Simulation summary

Formula	Symmetry	Case	Theory	Remark	Result	experiment
monoclinic ordered CuAl0.5In0.5W2O8	C2	-	LDA+U	doubtful: it includes the strain energy of another functional's geometry	alloy formation enthalpy from the C2/c parent compounds CuInW2O8 and CuAlW2O8 18.73 meV atom⁻¹	-
Cs3Bi3Se5S	Cm	-	GGA-PBEsol	-	m_e* 0.17 m_e	-
rhombohedral NaLi2Ac3Sb3H3	R3	-	r²SCAN	-	m_e* 0.30 m_e	-
monoclinic CdHgZn4Se2Te4	C2	-	DFT-LDA	doubtful: the gap is so narrow that the bands may be inverted	m_e* 0.04 m_e	-
Ga4AlN5	R3m	-	DD-r²SCANH	-	calculated energy gap 3.91 eV	Al0.2Ga0.8N (alloy, P63mc): optical gap 3.88 eV (film, 298 K, n-type, on sapphire, transmission cut-off near 320 nm, optical transmission)
tetragonal ZrScSb	P4/nmm	-	DFT-LDA	-	calculated energy gap 0.00 eV	-
orthorhombic In3Ga2AlAs6	C222	-	GGA-PBEsol	-	arithmetic mean of the Voigt and Reuss shear moduli 32.67 GPa; aggregate Young's modulus Y (VRH) 83.37 GPa; ν_VRH 0.276; Vickers hardness (empirical model) 4.933 GPa; polycrystalline longitudinal elastic wave velocity v_l 4.486 km s⁻¹; aggregate shear-wave velocity V_S 2.495 km s⁻¹	-
trigonal TlSiS3	P-31m	-	r²SCAN+D4	-	ΔE_f -0.49 eV/atom	-
Ca4Ir2InGaN2	I4/mmm	-	GGA-PBEsol	-	K_0 86 GPa	-
tetragonal MoCuNi2	I-4m2	-	GGA-PBEsol	-	bulk resistivity at room temperature 35.9 micro-ohm cm	-
D022 NbNi3	-	+2% uniaxial strain along [001], other dimensions held	HSE	without LO-TO splitting	highest Γ-point phonon frequency 247 cm-1	-
tetragonal CrCo2Ga	I4/mmm	-	r²SCAN	-	unit-cell edge length a 4.014 Å; lattice constant c 5.667 Å; avg. NN distance r_NN 2.457 Å; mean Ga–neighbor distance (8 nearest neighbors) 2.457 Å	-
orthorhombic Hg2ZnSeTe2	Imm2	-1.2% uniaxial strain along [100]	GGA-PBEsol	without LO-TO splitting	highest Γ-point phonon frequency 181 cm-1	-
Li4CuNBrCl	Imm2	-	DFT-LDA	-	ΔE_f -1.17 eV/atom	-
Ca2AgAuO4	C2/m	-	r²SCAN	-	arithmetic mean of the Voigt and Reuss shear moduli 43.14 GPa; aggregate Young's modulus Y (VRH) 113.9 GPa; ν_VRH 0.320; polycrystalline longitudinal elastic wave velocity v_l 4.902 km s⁻¹; aggregate shear-wave velocity V_S 2.521 km s⁻¹	-
trigonal KRb2Nb3O9	P3m1	-	v2-sregTM	doubtful	m_h* (harmonic average over directions) 1.741 m_e	-
B2 NiMn	-	-	rMS-RPBEl	-	mean atomic volume 12.5 Å^3/atom	volume 13.23 Å³/atom (diffraction)
monoclinic ordered Ca0.5Sr0.5SbAs	Pm	-	r²SCAN	-	mean atomic volume 27.8 Å^3/atom	-
tetragonal BaPtAl3	I4mm	-	HSE	without LO-TO splitting	highest Γ-point phonon frequency 265 cm-1	-
rhombohedral Ag4CaSb2	R-3m	-	PET-OMAD-S (machine-learned potential)	without LO-TO splitting	highest Γ-point phonon frequency 170 cm-1	-
trigonal Y3N2	P-3m1	-	GGA-PBEsol	-	300 K lattice-scattering resistivity in the basal plane 15.98 micro-ohm cm; phonon-limited electrical resistivity ρ_c at 300 K 105.5 micro-ohm cm; electron-phonon coupling constant λ 0.210; average distance an electron travels between collisions at 300 K 10.68 nm	-
trigonal InGa2TeSe2	P3m1	+3.6% biaxial strain in the (0001) plane, other dimensions held	r²SCAN+D3(BJ)	-	avg. NN distance r_NN 2.596 Å; shortest Te–neighbor distance in the first coordination shell 2.672 Å; d_max from Te to its first coordination shell 2.677 Å	-
SrAu2O2	I41/amd	-	r²SCAN	-	mean atomic volume 17.5 Å^3/atom	-
FeB-type titanium monosilicide	-	+0.5% biaxial strain in the (001) plane	DFT-LDA	-	electronic DOS in a window of about ±0.2 eV centered on the Fermi energy 0.317 states/eV per atom	-
rhombohedral GaAl3BP5	R3m	-	GGA-PBEsol	-	m_e* 0.24 m_e	-
Zn3S2Te	P3m1	-1.5% biaxial strain in the (0001) plane	GGA-PBEsol	-	mean atomic volume 21.5 Å^3/atom	-
Nb4Co3Ir	I4/mmm	-	r²SCAN	-	ΔE_f -0.08 eV/atom	-
orthorhombic MgZn2O3	Imm2	-	r²SCAN	-	minimum optical phonon frequency ω_min at the Γ point (imaginary modes negative) 118.7 cm-1; average lattice thermal conductivity at 300 K 34.58 W m⁻¹ K⁻¹; lattice thermal conductivity (κ_xx + κ_yy + κ_zz)/3 at 300 K with one isotope per element 37.28 W m⁻¹ K⁻¹	-
orthorhombic GaAl5P6	Pmm2	-	HSE	-	calculated energy gap 2.27 eV	-
trigonal BeS (beryllium sulfide)	P-3m1	-3% biaxial strain in the (0001) plane	rVV10	-	mean atomic volume 15.1 Å^3/atom	-
Cd2Hg2SeTe3	P3m1	-	DFT-LDA	-	C44 11.85 GPa; ν_VRH 0.364; polycrystalline longitudinal elastic wave velocity v_l 3.076 km s⁻¹; aggregate shear-wave velocity V_S 1.423 km s⁻¹; Θ_D (elastic) 149.9 K	-
rhombohedral CsICl2 (cesium dichloroiodide)	R-3m	-	r²SCAN	-	unit-cell edge length a 6.350 Å; lattice constant c 12.46 Å; density 3.785 g/cc; avg. NN distance r_NN 2.838 Å; mean Cs–neighbor distance (8 nearest neighbors) 3.691 Å	a = 6.326, c = 12.212 Å (diffraction), density 3.86 g/cm³